{"compound": "Be4Cr3O13", "space_group": "P-4", "method": "r²SCAN", "volume [Å³/atom]": 16.1}
{"compound": "sodium nickel fluoride NaNiF5", "space_group": "C2/c, #15", "method": "r2SCAN+U", "volume [Å³/atom]": 12.5}
{"compound": "O6 P2 Pd1", "space_group": "Pmna, #53", "expt.": "volume 13.41 Å³/atom (diffraction)", "method": "r²SCAN", "volume [Å³/atom]": 13.6}
{"compound": "Ge1 Li2 S4 Sr1", "space_group": "I-42m, #121", "expt.": "volume 20.73 Å³/atom (293 K, diffraction)", "method": "r²SCAN", "volume [Å³/atom]": 21.1}
{"compound": "cubic double perovskite Sr2MnTeO6", "method": "r2SCAN+U", "volume [Å³/atom]": 13.0}
{"compound": "Bi1 Cd1 Cl1 S2", "space_group": "Pnma, #62", "expt.": "volume 23.76 Å³/atom (293 K, diffraction)", "method": "r2SCAN+rVV10", "volume [Å³/atom]": 23.6}
{"compound": "K2PdP2", "space_group": "Cmcm", "expt.": "volume 26.05 Å³/atom (diffraction)", "method": "GGA-PBE", "volume [Å³/atom]": 28.3}
{"compound": "iron chromium sulfide FeCr5S8", "space_group": "P2/m, #10", "method": "r²SCAN", "volume [Å³/atom]": 16.9}
{"compound": "silver diphosphide", "space_group": "P2_1/c, #14", "expt.": "volume 18.76 Å³/atom (diffraction)", "method": "r²SCAN", "volume [Å³/atom]": 18.9}
{"compound": "cubic double perovskite Ba2LuBiO6", "method": "r²SCAN", "volume [Å³/atom]": 15.5}
{"compound": "nickel oxyhydroxide", "space_group": "Fdd2, #43", "method": "r²SCAN", "volume [Å³/atom]": 7.2}
{"compound": "sodium strontium technetium oxide NaSr2TcO6", "space_group": "P2_1/c, #14", "method": "r²SCAN", "volume [Å³/atom]": 13.4}
{"compound": "YNi3", "space_group": "R-3m", "expt.": "volume 14.57 Å³/atom (diffraction)", "method": "r²SCAN", "volume [Å³/atom]": 14.1}
{"compound": "Bi1 Br2 Cu1 Te1", "space_group": "R3m, #160", "method": "HSEsol", "volume [Å³/atom]": 30.1}
{"compound": "B1 Na1 S4 Ta3", "space_group": "Pm, #6", "system": "non-spin-polarized", "method": "r²SCAN", "volume [Å³/atom]": 18.5}
{"compound": "UIr2Ge2", "space_group": "P4/nmm", "method": "GGA-PBE", "volume [Å³/atom]": 18.0}
{"compound": "platinum uranium oxide PtUO4", "space_group": "P2_1/c, #14", "method": "r²SCAN", "volume [Å³/atom]": 13.9}
{"compound": "Al2 Ge1 H2 O6", "space_group": "C2/c, #15", "method": "r²SCAN", "volume [Å³/atom]": 8.9}
{"compound": "cesium potassium copper phosphide CsK2Cu3P2", "space_group": "R-3m, #166", "method": "r²SCAN", "volume [Å³/atom]": 24.6}
{"compound": "sodium cobalt oxide Na4Co3O8", "space_group": "P1, #1", "method": "r2SCAN+U", "volume [Å³/atom]": 10.9}
{"compound": "lanthanum nickel antimonide LaNi2Sb2", "space_group": "I4/mmm, #139", "method": "r²SCAN", "volume [Å³/atom]": 20.6}
{"compound": "Cl2 Cr1 F2 Li2", "space_group": "Fdd2, #43", "method": "r2SCAN+U", "volume [Å³/atom]": 15.8}
{"compound": "I2 La2 Te1", "space_group": "R-3m, #166", "method": "r2SCAN+rVV10", "volume [Å³/atom]": 38.4}
{"compound": "sodium tetrafluoroborate", "space_group": "I-4, #82", "expt.": "NaBF4 (Cmcm): volume 12.11 Å³/atom (diffraction)", "method": "GGA-PBE", "volume [Å³/atom]": 22.3}
{"compound": "Hf3 O32 Si8 Zr5", "space_group": "P2, #3", "method": "r²SCAN", "volume [Å³/atom]": 10.9}
{"compound": "pyrite-type tin dioxide", "space_group": "Pa-3, #205", "expt.": "SnO2 (P42/mnm): volume 11.97 Å³/atom (diffraction)", "method": "GGA-PBE", "volume [Å³/atom]": 11.5}
{"compound": "potassium mercury chloride K6HgCl8", "space_group": "Fm-3m, #225", "method": "r2SCAN+rVV10", "volume [Å³/atom]": 31.5}
{"compound": "Ge2 Na2 O7 Pb1", "space_group": "C2/c, #15", "method": "r²SCAN", "volume [Å³/atom]": 13.0}
{"compound": "OsHg intermetallic", "space_group": "P4/mmm, #123", "system": "non-spin-polarized", "method": "r²SCAN", "volume [Å³/atom]": 17.0}
{"compound": "Cd1 O3 Po1", "space_group": "R3c, #161", "method": "GGA-PBEsol", "volume [Å³/atom]": 14.7}
{"compound": "Li7 N1 O2", "space_group": "R3m, #160", "method": "HSE", "volume [Å³/atom]": 8.3}
{"compound": "half-Heusler MgPdSb", "space_group": "F-43m", "method": "r²SCAN", "volume [Å³/atom]": 20.8}